Calculated properties

[r2SCAN+D3(BJ)] C6H8N10O10 (P-1) (remark: doubtful: the cell isn't fully relaxed): mean electron effective mass = 4.41 m_e
[PBEsol] Eu2CuAu3Ge4 (C222): formation energy = -0.55 eV/atom
[LDA] Pb5SnZnSe7 (R3m), +1% axial strain in the [0001] direction: calculated smallest direct gap = 0.794 eV
[optB86b-vdW] Ba2Ag4CuGe3 (P-4m2), +0.5% (001) biaxial strain (remark: doubtful): density of states within about 0.2 eV of the Fermi level = 0.436 states/eV per atom
[PBEsol] Co2Ni2In2BiSb (Pm): calculated band gap = 0.00 eV
[r2SCAN] Au2PdSn4 (R-3m): density of states within about 0.2 eV of the Fermi level = 0.409 states/eV per atom, shear modulus (Hill average) = 17.20 GPa, Young's modulus (Hill average) = 48.33 GPa, elastic constant C11 = 110.3 GPa, elastic constant C12 = 76.27 GPa, elastic constant C13 = 67.32 GPa
[HSE06] Tl2FeF5 (P4/mmm): density = 5.815 g/cm³, mean distance to the nearest neighbour = 2.198 Å, lattice constant a = 6.354 Å, lattice constant c = 3.959 Å, mean distance from the Tl site to its 10 nearest neighbours = 3.045 Å
[optB88-vdW] TaMo3Rh2Co2 (Fmm2) (remark: doubtful: it includes the strain energy of another functional's geometry): formation energy = -0.14 eV/atom
[LDA] W3S2Se2Te2 (P3m1), P3m1 configuration, 0% heteroatomic pairs: calculated band gap = 0.00 eV
[r2SCAN] Sr2PdO3 (Immm): volume = 15.2 Å³/atom; vs measured: volume = 15.10 Å³/atom (diffraction)
[PBEsol] PbSiSb2 (P3m1): volume = 32.1 Å³/atom
[HSE06] NpNi2Ge2 (P4/mmm): calculated band gap = 0.00 eV